Computed values

## SnAs2O7 (R-3)
r2SCAN+rVV10 results
volume: 15 Å³/atom

## KAuH2 (P4/mmm)
DFT-r2SCAN results
volume: 17 Å³/atom

## tetragonal yttrium oxychloride (P4/nmm)
DFT-r2SCAN results
volume: 17 Å³/atom
experiment: volume = 16.75 Å³/atom (diffraction)

## potassium orthosilicate (C2/c)
DFT-r2SCAN results
volume: 18 Å³/atom
experiment: K4SiO4 (P21/c): volume = 17.59 Å³/atom (diffraction)

## K2Na2WO5 (C2/c)
DFT-r2SCAN results
volume: 16 Å³/atom

## Zr2Co2In (P4/mbm)
DFT-r2SCAN results
volume: 17 Å³/atom

## Na3Dy5Cl18 (Pm)
DFT-r2SCAN results
volume: 23 Å³/atom

## CsRhPtPb2 (C2/m)
DFT-PBE results
volume: 31 Å³/atom